crystal	symmetry	theory	remark	highest Γ-point phonon frequency [cm-1]	measured
cubic CdF2	-	GGA-PBE	without LO-TO splitting	287	highest zone-centre phonon = 315 cm⁻¹ (300 K, Raman scattering)
HfN8Si5	I-4, #82	PET-MAD-S 1.6 (machine-learned potential)	without LO-TO splitting	985	-